When CsEuMo2O8 (space group No. 49) is calculated with DFT (r2SCAN) (remark: the magnetic order is undecided), the magnetic moment is 0.50 μB per atom.
We ran DFT (r2SCAN) on Sc7TaW12O48 (space group No. 1) and found that its atomic volume is 18.4 A^3/atom.
We ran r²SCAN+rVV10 on a (010)-oriented surface of Sr2Pd2Sb (space group No. 15) and found that its surface energy γ is 0.90 J m⁻².
When a (10-11)-oriented surface of silver tantalate (AgTaO3) (space group No. 167) is calculated with DFT (r2SCAN), the surface energy γ is 1.00 J m⁻².
When LuIrCu (space group No. 74) is calculated with DFT (r2SCAN), the bulk elastic modulus is 166 GPa.
We ran DFT (r2SCAN) on Os2Pt (space group No. 63) and found that its bulk elastic modulus is 358 GPa.
When the (001) surface of Pd4GeSb (space group Pnma) is calculated with DFT (r2SCAN), the WF is 4.66 eV.
We ran r²SCAN, against HSE06's band edges on Mn at the Ge position in Cd2Ge2AsP3 (space group No. 5) and found that its donor ionisation energy (EC − ED) is 1.15 eV, its acceptor level above the VBM is 0.33 eV and its trap depth of the deepest defect level, relative to the nearest band edge is 0.47 eV.
We ran G0W0 from r²SCAN on zinc molybdenum oxide (ZnMoO4) (space group No. 13) and found that its calculated G₀W₀ quasiparticle band gap is 3.62 eV. Experiment gives it a band gap of 3.17 eV (powder, diffuse reflectance).
We ran DFT (r2SCAN) on a (001)-oriented surface of CoBe3 (space group No. 139) and found that its surface energy γ is 2.68 J m⁻².
When MnFe5Al6 (space group Cmmm) is calculated with DFT (r2SCAN), the magnetic moment is 0.04 μB per atom.
When NaCu2Ga (space group No. 166) is calculated with DFT (r2SCAN), the magnetic moment is 0.00 μB per atom.
When a (101)-oriented surface of CaZnBi2 (space group No. 139) is calculated with DFT (r2SCAN) (remark: perhaps lowered by a distortion), the surface energy γ is 0.40 J m⁻².
When Na15CuPt8H16F64 (space group No. 5) is calculated with hybrid DFT (HSE06), the calculated bandgap energy is 1.86 eV.
We ran the study of adsorption in HSE06 (starting from r²SCAN's structures) on a (01-18)-oriented surface of Zr3TiN4 (space group No. 166) and found that its oxygen adsorption energy calculated with the HSE06 hybrid functional is -1.184 eV.
When TiNbC2 (space group No. 141) is calculated with r²SCAN, quasi-harmonic to first order, the αV/3 at 300 K (r2SCAN) is 6.0 ppm/°C, the r2SCAN average linear TEC in the range 300–1000 K is 7.3 ppm/°C, the average Grüneisen parameter at 300 K (r2SCAN) is 1.80 and the thermal pressure coefficient αK_T at 300 K calculated with r²SCAN is 5.05 MPa/K.
We ran DFT (r2SCAN) on a (211)-oriented surface of Zr4CuGe (space group No. 124) and found that its surface energy γ is 1.77 J m⁻².
When a (110)-oriented surface of CsAlTe3 (space group No. 14) is calculated with r²SCAN+rVV10, the surface energy γ is 0.17 J m⁻².
We ran hybrid DFT (HSE06) on Rb2ZrTe3O12 (space group No. 166) and found that its calculated bandgap energy is 3.55 eV.
We ran r²SCAN+rVV10 on a (10-14)-oriented surface of KScS2 (space group No. 166) and found that its surface energy γ is 0.50 J m⁻².
We ran hybrid DFT (HSE06) on MgGa(HPO4)(PO4)·2H2O (space group No. 4) and found that its calculated bandgap energy is 6.58 eV.
When a (100)-oriented surface of Sr2PtTiO6 (space group No. 87) is calculated with DFT (r2SCAN), the surface energy γ is 1.40 J m⁻².
When the (111) surface of AuZnAl (space group F-43m) is calculated with DFT (r2SCAN), the surface energy γ is 0.95 J m⁻².
We ran r²SCAN+rVV10 on 2H-niobium(IV) selenide (space group No. 194) (no spin) and found that its ΔEf is -0.99 eV atom⁻¹.